Crystal  Space group  System  Method  Remark  Result  observed
Mo2S3Se  Pm  -  r²SCAN+D3(BJ)  -  a-axis lattice constant 5.545 Å; length of lattice vector b 3.204 Å; cell parameter along the c axis 6.501 Å; mass density 5.502 g cm⁻³; average nearest-neighbor distance 2.420 Å; interaxial angle β in the conventional cell 106.4 °  -
CoSi2  -  (110)-oriented film, ca. 9 Å thick, outermost silicon exchanged for vanadium  optB88-vdW  -  WF 4.86 eV  -
ordered Hf0.5Zr0.5O2  P2_1  -  DFT (PBEsol)  -  a-axis lattice constant 5.103 Å; length of lattice vector b 5.187 Å; cell parameter along the c axis 5.269 Å  -
zinc-blende MgSe(110) slab  -  6.3 Å thick film  MACE-MPA-0 (machine-learned potential)  -  surface energy σ 0.47 J m-2  -
Cu2InGaO4  P-3m1  -  MACE-MPA-0+D3(BJ) (machine-learned potential)  -  ΔHf -1.33 eV per atom  -
ordered KCl0.5Br0.5(10-10) slab  R-3m  7.6 Å thick film  rSCAN  -  theoretical lowest direct bandgap 3.274 eV  -
GeSi3Sn2  Imm2  -  PET-OMAD-S (machine-learned potential)  -  volume per atom 24.9 Å³/atom  -
Ru2Co3Si5  P4/mmm  -  r2SCAN meta-GGA  -  theoretical bandgap energy 0.00 eV  -
tetradymite-type Sb2SeTe2  R-3m  2D sheet, 3L  HSE06 hybrid DFT  -  theoretical lowest direct bandgap 0.464 eV  bulk Sb2SeTe2 (R-3m): band gap = 0.34 eV (296 K, optical transmission)
IrSn4  Ccce  (110) surface, 8.5 Å film  r2SCAN meta-GGA  doubtful: it includes the strain energy of another functional's geometry  surface energy σ 0.76 J m-2  -
orthorhombic GeS  Pnma  2D sheet, 4L  rev-vdW-DF2  -  ionization potential 5.10 eV  GeS (orthorhombic (GeS-type, Pnma)): ionisation energy = 5.7 eV (photoemission)
H2O6V2Zr  -  neutral v_H in a sheet, 33-atom supercell  DFT (PBE)  -  total magnetic moment per cell 1 μ_B; maximum site-projected spin moment 0.863 μ_B  -